KAuCl4 (P21/c) by DFT-LDA -> computed E_g (direct) 1.148 eV
C4H10N2O4 (Pccn) by HISS -> computed E_g (direct) 7.944 eV
NaSrSb (P63/mmc) by HSE06 hybrid DFT -> computed E_g (direct) 0.292 eV
KFeSe2 (C2/c), +1.5% (001) biaxial strain by HSE06 hybrid DFT -> computed E_g (direct) 2.241 eV, largest local magnetic moment (spin contribution) 3.629 μB [observed: unstrained KFeSe2 (C2/c): ordered moment = 3 μB (powder, for Fe, neutron diffraction)]